{"formula": "Mg5Zn2O7", "sg": "Immm", "xc": "SevenNet-l3i5 (machine-learned potential)", "incompressibility [GPa]": 151}
{"formula": "RuPtPd2Si4", "sg": "Pm", "xc": "PET-OMat-S (machine-learned potential)", "incompressibility [GPa]": 159}
{"formula": "MnS", "sg": "P63/mmc", "xc": "PET-OMat-S (machine-learned potential)", "incompressibility [GPa]": 43, "experiment": "MnS (Fm-3m): bulk modulus = 74 GPa (powder, X-ray diffraction in a diamond anvil cell)"}
{"formula": "In2CaSbP", "sg": "P63mc", "xc": "GGA-PBE", "incompressibility [GPa]": 42}
{"formula": "face-centered cubic Ni", "xc": "GGA-PBEsol", "incompressibility [GPa]": 230, "experiment": "bulk modulus = 190.3 GPa (mean of published measurements)"}
{"formula": "OsS2", "sg": "Pa-3", "case": "at the lattice parameters of FeS2", "xc": "PET-MAD-S 1.6 (machine-learned potential)", "incompressibility [GPa]": 326}
{"formula": "NaHgP", "sg": "P63mc", "xc": "PET-OMAD-S (machine-learned potential)", "incompressibility [GPa]": 32}
{"formula": "ordered MnCd0.5Zn0.5", "sg": "P4/mmm", "xc": "PET-OMat-S (machine-learned potential)", "incompressibility [GPa]": 79}
{"formula": "WCuO3", "sg": "Pm-3m", "xc": "GGA-PBE", "incompressibility [GPa]": 225}
{"formula": "wurtzite BeSe", "xc": "PET-OMat-S (machine-learned potential)", "incompressibility [GPa]": 75, "experiment": "BeSe (F-43m): bulk modulus = 92.2 GPa"}
{"formula": "Rb3Cl2Br", "sg": "P-3m1", "xc": "GGA-PBE", "incompressibility [GPa]": 15}
{"formula": "GaAgCs2F6", "sg": "Fm-3m", "xc": "GGA-PBE", "incompressibility [GPa]": 41}
{"formula": "SnCSi", "sg": "Cm", "xc": "PET-OMAD-S (machine-learned potential)", "incompressibility [GPa]": 105}
{"formula": "MoSnNa2O6", "sg": "R-3", "xc": "PET-OMat-S+D3(BJ) (machine-learned potential)", "incompressibility [GPa]": 140}
{"formula": "Ni2NBr", "sg": "P-4m2", "xc": "PET-MAD-S 1.6 (machine-learned potential)", "remark": "doubtful: it relaxed to a cell whose proportions differ from the given one's by over 8%", "incompressibility [GPa]": 89}
{"formula": "Ba2SbNbO6", "sg": "P4/mmm", "xc": "MACE-MPA-0 (machine-learned potential)", "incompressibility [GPa]": 105}
{"formula": "SnInMg6", "sg": "P4/mmm", "xc": "SevenNet-0 (machine-learned potential)", "incompressibility [GPa]": 38}
{"formula": "ordered ZrSn0.5Si0.5O4", "sg": "Pmmm", "xc": "SevenNet-0 (machine-learned potential)", "incompressibility [GPa]": 210}
{"formula": "PtPd2Co2Fe5", "sg": "Amm2", "xc": "EAM (force field)", "remark": "doubtful: it relaxed to a cell whose proportions differ from the given one's by over 8%", "incompressibility [GPa]": 192}
{"formula": "ordered Ge0.5Sn0.5O2", "sg": "Cmmm", "xc": "GGA-PBEsol", "incompressibility [GPa]": 211}
{"formula": "WTiZrN3", "sg": "P3m1", "xc": "MACE-MPA-0 (machine-learned potential)", "incompressibility [GPa]": 265}
{"formula": "W2MoSi6", "sg": "C222", "xc": "GGA-PBEsol", "incompressibility [GPa]": 230}
{"formula": "ordered Si0.5Sn0.5", "sg": "P-6m2", "xc": "r²SCAN", "incompressibility [GPa]": 63}
{"formula": "ordered GaP0.5As0.5", "sg": "P3m1", "xc": "GFN1-xTB (tight binding)", "incompressibility [GPa]": 63}
{"formula": "MgLiF3", "sg": "Pm-3m", "xc": "PBE+D3(BJ)", "incompressibility [GPa]": 77}
{"formula": "Li3As", "sg": "P63/mmc", "case": "on the lattice of Li3Sb", "xc": "PET-OMAD-S (machine-learned potential)", "incompressibility [GPa]": 15}
{"formula": "Y2GaSn2Sb", "sg": "Amm2", "xc": "PET-OMAD-S (machine-learned potential)", "incompressibility [GPa]": 64}
{"formula": "InTe", "sg": "P63/mmc", "xc": "r2SCAN+rVV10+SOC", "incompressibility [GPa]": 23, "experiment": "InTe (I4/mcm): bulk modulus = 28.7 GPa (high-pressure diffraction)"}
{"formula": "Nb2Zr2HfN5", "sg": "R3m", "xc": "PET-MAD-S 1.6 (machine-learned potential)", "incompressibility [GPa]": 224}
{"formula": "stannite-type ZnCu2GeS4", "case": "at the lattice parameters of Cu2ZnSnS4", "xc": "GGA-PBEsol", "incompressibility [GPa]": 62}
{"formula": "L12 Au3Pd", "sg": "Pm-3m", "xc": "EAM (force field)", "incompressibility [GPa]": 174}
{"formula": "MoTiN2", "sg": "P63/mmc", "xc": "r²SCAN", "incompressibility [GPa]": 325}